At the r²SCAN+rVV10 level, InIr4Te8 (F-43m) shows an imaginary part of the interband dielectric function at 3 eV of 12 and an imaginary part of the interband dielectric function at 5 eV of 10.

At the r²SCAN level, LaScPt2Cu (I-4m2) shows an imaginary part of the interband dielectric function at 0.5 eV of 89, an imaginary part of the interband dielectric function at 0.75 eV of 43, an imaginary part of the interband dielectric function at 1 eV of 33, an imaginary part of the interband dielectric function at 1.25 eV of 22, an imaginary part of the interband dielectric function at 1.5 eV of 15 and an imaginary part of the interband dielectric function at 2 eV of 14.

According to r²SCAN, Ti2NbIn (P4/mmm) has a ħω_p of 3.78 eV, a root-mean-square Fermi velocity of 3.40 ×10⁵ m/s, a ρλ of 12.5 ×10⁻¹⁶ Ω m², a smallest principal plasma frequency of 2.98 eV, an ωp,max of 4.13 eV and a product of resistivity and electron mean free path along the most favourable axis of 10.6 ×10⁻¹⁶ Ω m².

According to r²SCAN, RhIrAl2 (P4/mmm) has a CIE 1976 lightness of 72, a CIELAB a* of 1, a colour coordinate b* of 2 and a CIELAB chroma C* of 2.

At the r²SCAN+rVV10 level, KHg2InBr8 (P-1) shows an average Bader volume per K atom of 22.5 Å3, an average Bader volume per Hg atom of 23.9 Å3, an average Bader volume per In atom of 15.2 Å3 and an average Bader volume per Br atom of 37.4 Å3.

According to r²SCAN, V12Zn3Ge (Pmmm) has a formation energy per atom of -0.11 eV/atom.

According to r²SCAN, Zr8Sn4CN3 (P-3m1) (remark: metallic, and in good metals electrons carry most of the heat) has an electron thermal conductivity ke at 300 K (WF law) of 34 W m-1 K-1, a bulk-to-shear modulus ratio of 1.82, a longitudinal wave velocity of 5.81 km/s, a shear sound velocity of 3.28 km/s, a Debye sound velocity vD of 3.64 km/s, a Debye characteristic temperature of 418 K and a minimum lattice thermal conductivity of 1.0 W m-1 K-1.

When Li2BaMg2Si2 (R-3m) is measured, the volume is 22.52 Å³/atom (293 K, diffraction). According to r²SCAN, Li2BaMg2Si2 (R-3m) has a cell volume per atom of 22.5 Å3/atom.

According to r²SCAN+U, Zn2MnWO6 (P21/c) has a 2p-projected electron count per O site in the occupied bands of 5.1 and an O 2p-band center vs. VBM (occupied states) of -3.97 eV.

At the r²SCAN level, the 121Sb nuclear gamma resonance (NGR) spectrum of CaRh6SbAs3 (P-6m2) shows a δ(Sb) relative to InSb of 2.78 mm/s, a quadrupole coupling eQV_zz at the Sb site of 0.72 mm/s, a main component Vzz of the EFG tensor at Sb of -1.65 ×10²¹ V/m² and a Sb quadrupolar asymmetry parameter ηQ of 0.00.

At the r²SCAN level, La2Au5Al8Si2 (Cmmm) shows a mean Bader charge on lanthanum atoms of 1.54 e, a mean Bader charge on gold atoms of -3.26 e, a mean Bader charge on aluminum atoms of 1.80 e and a mean Bader charge on silicon atoms of -0.59 e.

According to r²SCAN, MnFeN2 (I-42d) has an average Bader volume per Mn atom of 9.0 Å3, an average Bader volume per Fe atom of 9.7 Å3 and an average Bader volume per N atom of 12.2 Å3.

At the r²SCAN level, Ti3PdPtIn3 (P-6) shows a Ti–Pt nearest-neighbor distance of 2.70 Å, a Ti–Pd nearest-neighbor distance of 2.74 Å and a Pd–In nearest-neighbor distance of 2.86 Å.

According to r²SCAN, Zr2ZnGa2 (C2/m) has a cell volume per atom of 18.0 Å3/atom.

At the r²SCAN+rVV10 level, the 237Np nuclear gamma resonance (NGR) spectrum of Ba2ScNpSe6 (P21/c) shows a δ(Np) relative to NpAl2 of -14 mm/s.

According to r²SCAN + SOC, C8H8FNO2 (P21/c) has a valence-band spin splitting Δv of 0.00 meV, a spin-splitting parameter α of the valence band of 0.00 eV Å, a spin-splitting energy ΔE (CB) of 0.00 meV and a conduction band spin splitting parameter αc of 0.00 eV Å.